First-principles data

## Li4I3Br (space group Pmn21)
r2SCAN+rVV10 results
average volume per atom: 30 A^3/atom

## tetragonal Pd₆InSn (space group P4/mmm, No. 123)
DFT (r2SCAN) results
average volume per atom: 16 A^3/atom

## orthorhombic EuMn₂GeN (space group Cmcm, No. 63)
DFT (r2SCAN) results
average volume per atom: 16 A^3/atom

## ThSe (space group Pm-3m)
DFT (r2SCAN) results
average volume per atom: 25 A^3/atom
measured: ThSe (Fm-3m): volume 25.19 Å³/atom (diffraction)

## hexagonal ScNb₄Te₈ (space group P6₃/mmc, No. 194)
r2SCAN+rVV10 results
average volume per atom: 27 A^3/atom

## tetragonal Ti₂RhZn (space group P4/mmm, No. 123)
DFT (r2SCAN) results
average volume per atom: 15 A^3/atom

## monoclinic Na₂AgF₆ (space group P2₁/c, No. 14)
DFT (r2SCAN) results
average volume per atom: 14 A^3/atom

## orthorhombic LiRhTiO₄ (space group Imma, No. 74)
DFT (r2SCAN) results
average volume per atom: 11 A^3/atom

## rhombohedral Y₂Co₁₅Cu₂ (space group R-3m, No. 166)
DFT (r2SCAN) results
average volume per atom: 13 A^3/atom

## PtIn3 (space group Cmcm)
DFT (r2SCAN) results
average volume per atom: 22 A^3/atom

## cubic Ca₂Fe₂O₇ (space group Fd-3m, No. 227)
r2SCAN+U results
average volume per atom: 11 A^3/atom

## orthorhombic Nb₁₂IrIn₃ (space group Pmmm, No. 47)
DFT (r2SCAN) results
average volume per atom: 18 A^3/atom

## monoclinic MgGa₂Br₄ (space group C2/m, No. 12)
r2SCAN+rVV10 results
average volume per atom: 28 A^3/atom

## monoclinic Y₆PtAs₂Se₃ (space group C2/m, No. 12)
DFT (r2SCAN) results
average volume per atom: 24 A^3/atom

## orthorhombic N₂H₇I (space group Pbcn, No. 60)
r2SCAN+rVV10 results
average volume per atom: 13 A^3/atom

## tetragonal Ba₂RhAgN (space group P4/mmm, No. 123)
r2SCAN+rVV10 results
average volume per atom: 25 A^3/atom

## monoclinic Y₂CuAl₃ (space group Cm, No. 8)
DFT (r2SCAN) results
average volume per atom: 20 A^3/atom

## rhombohedral SrGe₂As₂ (space group R-3m, No. 166)
r2SCAN+rVV10 results
average volume per atom: 24 A^3/atom

## Zr2Rh6B (space group Fm-3m)
DFT (r2SCAN) results
average volume per atom: 14 A^3/atom

## Hf3ZrC2S2 (space group P3m1)
DFT (r2SCAN) results
average volume per atom: 15 A^3/atom

## rhombohedral SrLa₂Ru (space group R-3m, No. 166)
DFT (r2SCAN) results
average volume per atom: 39 A^3/atom

## NiH2F6 (space group C2/c)
r2SCAN+U results
average volume per atom: 11 A^3/atom

## monoclinic NaAgBiBr₅ (space group C2/c, No. 15)
r2SCAN+rVV10 results
average volume per atom: 31 A^3/atom

## triclinic CuTi₅S₁₀ (space group P-1, No. 2)
DFT (r2SCAN) results
average volume per atom: 18 A^3/atom